First-principles data

CNa4PbTe [No. 160] was studied in WC, where its effective mass of electrons equals 0.77 m₀.
Within PBE, Co4PSn [No. 187] (at 4 GPa) is found to have a lattice constant a of 4.035 Å, a c of 5.074 Å, a volumetric mass density of 8.946 g/cm3, an average nearest-neighbour interatomic distance of 2.358 Å, a d_min(Sn–first shell) of 2.330 Å and a largest Sn–ligand distance in the first coordination shell of 2.682 Å.
hexagonal diamond Si [P63/mmc] (+2.4% uniaxial strain along [1-100]) was studied in CHGNet 0.3.0 (machine-learned potential) (remark: without LO-TO splitting), where its highest-frequency Γ mode without LO–TO splitting equals 375 cm⁻¹. Experiment gives unstrained Si (4-layer polytype, P63/mmc) a highest zone-centre phonon of 516 cm⁻¹ (powder, Raman at room temperature).
Within PBEsol, KNaSe [No. 129] is found to have an elastic modulus C13 of 12.57 GPa, an elastic modulus C33 of 37.87 GPa, an elastic modulus C44 of 9.96 GPa, a νH of 0.277, an aggregate compressional wave velocity VP of 3.737 km s⁻¹ and a polycrystalline shear wave velocity of 2.075 km s⁻¹.